{"compound": "beta-lithium nitride", "method": "an optimally tuned hybrid (PBE-based)", "theoretical difference between the minimum direct gap and the fundamental gap with the optimally tuned hybrid functional [eV]": 1.05, "tuned short-range exact-exchange mixing parameter [%]": 22.7, "spread of the Wannier function used for tuning [Å²]": 1.62}
{"compound": "PtSnO4", "space_group": "P21/c", "method": "r2SCAN+rVV10", "ΔHf [eV atom⁻¹]": -1.30}
{"compound": "Hg3Te2", "space_group": "P-3m1", "system": "(11-20) surface", "method": "r²SCAN", "remark": "perhaps lowered by a distortion", "specific surface energy [J/m2]": 0.09}
{"compound": "thorium diselenide", "space_group": "Fm-3m", "system": "(111) surface", "method": "r2SCAN+rVV10", "VBM depth below vacuum [eV]": 6.28}
{"compound": "Sc2TiO5", "space_group": "C2/m", "method": "r²SCAN", "ΔHf [eV atom⁻¹]": -3.61}
{"compound": "Y2NiCu", "space_group": "Pm-3m", "method": "r²SCAN", "ΔHf [eV atom⁻¹]": -0.26}
{"compound": "K2Ge2O3", "space_group": "I213", "method": "HSE", "theoretical bandgap [eV]": 2.47}
{"compound": "MgNi2GaGe", "space_group": "P3m1", "method": "r²SCAN", "ΔHf [eV atom⁻¹]": -0.32}
{"compound": "TlZn2TaO6", "space_group": "R3", "method": "r2SCAN+rVV10", "ΔHf [eV atom⁻¹]": -1.95}
{"compound": "UTiO5", "space_group": "P2221", "method": "r2SCAN+rVV10", "mean atomic volume [Å^3/atom]": 13.2}
{"compound": "AlSi38BC38N2", "space_group": "Pm", "method": "r²SCAN", "mean atomic volume [Å^3/atom]": 10.2}
{"compound": "Cs3TaSe4", "space_group": "Pnma", "method": "r2SCAN+rVV10", "theoretical bandgap [eV]": 2.76}
{"compound": "calcium silicon nitride", "space_group": "P212121", "method": "an estimate of Ce³⁺'s light (PBEsol ΔSCF and a learned potential's force constants, scaled to measurement)", "estimated Ce³⁺ 5d→4f emission energy [eV]": 2.37}
{"compound": "SrAl2Se4", "space_group": "Cccm", "method": "r²SCAN", "magnetic moment per atom [μB/atom]": 0.00}
{"compound": "crystal of MoTe2 grown at anion share 0.6 and a temperature of 800 °C, with niobium doping of 10^20.6 per cm³", "method": "VASP (PBEsol with hybrid band edges)", "log₁₀(p/cm⁻³)": 20.60, "log10 dopant solubility [cm^-3]": 20.87, "supersaturation Δμ [eV]": -0.126}
{"compound": "Hg3MoO6", "space_group": "C2", "method": "r2SCAN+rVV10", "crystallographic density Dx [g/cm³]": 8.67, "cohesion energy [eV atom⁻¹]": 3.61}
{"compound": "−1.8%-strained cubic SiC(111) with its carbon face terminated by equal fractions of CN, fluorine and phosphorus", "method": "GGA-PBEsol", "surface grafting energy [eV per site]": 0.630}
{"compound": "CsCdP3O9", "space_group": "Pnma", "method": "r²SCAN", "theoretical minimum vertical gap between the valence and conduction bands [eV]": 5.42}
{"compound": "GaP doped to 10^17.05 cm⁻³ with beryllium, grown at 700 °C in 10^−2 bar of hydrogen with the anion chemical potential a fraction 0.45 of the way from the anion-poor to the anion-rich limit, and subsequently annealed at 500 °C", "method": "HSE (33% exact exchange) defect energies in mass action", "log₁₀(p/cm⁻³)": 17.03, "supersaturation Δμ [eV]": -0.612}
{"compound": "Tm3Cu4Ge4", "space_group": "Immm", "system": "(121) surface", "method": "RPBE", "remark": "on (121), nearest to Ge and Tm", "dissociative adsorption barrier of gas-phase NH3 (RPBE) [eV]": 0.26, "ΔE‡(NH3* dissociation, RPBE) [eV]": 1.15, "transition-state energy ETS for dissociative adsorption of NH3 with the RPBE functional [eV]": 0.26}
{"compound": "half-Heusler TiIrAs", "method": "HSE", "theoretical bandgap [eV]": 1.62}
{"compound": "SnO, doped with 10^16.3 cm⁻³ Tl, grown at 400 °C with anion share 1", "method": "VASP (PBEsol with hybrid band edges)", "log₁₀(p/cm⁻³)": 16.45, "supersaturation Δμ [eV]": -0.393}
{"compound": "K2PtCl6-type potassium hexahydridosilicate", "method": "r²SCAN", "ΔHf [eV atom⁻¹]": -0.25}
{"compound": "TlCdAsS3", "space_group": "C2/m", "system": "(001) surface", "method": "r2SCAN+rVV10", "semilocal ionisation potential IP = E_vac − EV [eV]": 4.53, "E_vac − E_CBM (semilocal DFT) [eV]": 2.98}